PBEsol gives the (11-20) surface of Si3C (space group R3m) (9.9 Å film) a surface energy σ of 0.97 J/m2. PET-OMat-S (machine-learned potential) predicts that monoclinic NiPdSi2 (space group P21/m) has a bulk modulus K of 152 GPa. PBEsol predicts that the point defect S_As in tetragonal gallium arsenide (GaAs) (space group I-4m2) (1-in-16 doping, with -3% equibiaxial strain parallel to (001)) (remark: doubtful) has a substitution energy of 0.18 eV. AM05 predicts that the neutral point defect Nb_Al in tetragonal aluminum niobate (AlNbO4) (space group I-4m2) (simulation box of 30 atoms) has a theoretical largest spacing between adjacent energy levels near the Fermi level of 2.220 eV and a theoretical HOMO-LUMO energy gap ΔEHL of 0.000 eV. LDA predicts that a 2D sheet of orthorhombic lead(II) oxide (number of layers: 4) has an electron affinity of 2.95 eV. PBEsol predicts that rhombohedral AgCoSi4 (space group R-3m) has a unit-cell parameter a of 3.793 Å, a c-axis length of 21.77 Å, a density of 5.125 g/cm³, a mean nearest-neighbour distance of 2.333 Å and a min. internuclear distance of 2.242 Å. In the lab, the (111) surface of LaB6 (Pm-3m) shows a work function of 2.8 eV (single crystal, (111) face, 300 K, field-emission retarding potential). LDA gives the (111) surface of LaB6 (space group Pm-3m) (9.5 Å film) a WF of 4.34 eV. Experiment gives BiSI (Pnma) a band gap of 1.59 eV. HSE06+D3(BJ) predicts that demicheleite-(I) (bismuth sulfoiodide) has a theoretical bandgap energy of 2.58 eV.